C6H10O6 (C2): calculated and measured properties

Volume
- experiment: 9.23 Å³/atom (296 K, diffraction)
- calculated, rVV10: 8.731 Å³/atom
- calculated, r2SCAN+D3(BJ): 8.698 Å³/atom
- calculated, HSE06+D3: 8.749 Å³/atom
- calculated, r2SCAN+rVV10: 8.59 Å³/atom